DFT results

Compound	Space group	Functional	Remark	Volume per atom [A^3/atom]	expt.
Ni$_{16}$RhIr$_3$W$_4$	P$\bar{4}$3m	r2SCAN	-	11.6	-
ScHfAs	Pmm2	LDA	-	18.2	-
TaO$_2$	I4$_1$/a	SevenNet-0 (machine-learned potential)	-	11.9	-
RbBrF$_2$	R$\bar{3}$m	PBEsol	-	27.0	-
InCuTiMg	P4mm	r2SCAN+rVV10	-	17.3	-
V4CrCo	P4/mmm	PET-OMat-S (machine-learned potential)	-	12.5	-
SrInGaS4	I222	HSE06	-	25.2	-
CuC$_4$NH$_3$I	P$\bar{1}$	rev-vdW-DF2	-	12.7	-
HfNH	F$\bar{4}$3m	HSE06	-	10.0	-
LaPdSn	P-62m	r2SCAN+SOC	-	24.0	-
Sn$_4$AuAg$_5$Sb$_4$	P$\bar{1}$	PBEsol	doubtful: the cells may differ in a second way, such as a distortion that only some of them made, so their differences needn't come from the stated change	23.4	-
InPtRhHf	I$\bar{4}$m2	PBEsol	-	16.7	-
NiCoFe$_{14}$	I4/mmm	MEAM (force field)	-	11.7	-
Cd₃ZnCs₄As₄	I4̄2m	PBEsol	-	29.9	-
rock-salt NbC	-	PBEsol	-	11.0	volume = 11.16 Å³/atom (diffraction)
Tl$_2$PdCl$_6$	Fm$\bar{3}$m	PET-MAD-S 1.6 (machine-learned potential)	-	26.0	-
In$_4$AuCu$_3$AgPd$_3$	P3m1	PBEsol	-	16.2	-
In$_5$MgO$_8$	F$\bar{4}$3m	PBEsol	-	13.5	-
PdSiGe2P2	P1	r2SCAN	-	18.2	-
AuCdTi$_2$	P2$_1$/m	PBEsol	-	17.2	-
In3Al2P5	Cm	PBEsol	-	23.3	-
AlGa$_4$As$_4$Sb	R3m	r2SCAN+rVV10	-	23.7	-
Sc4RhAu2Ag	R-3m	PBEsol	-	18.3	-
Ga$_2$CuBa	Cmcm	r2SCAN	-	22.8	-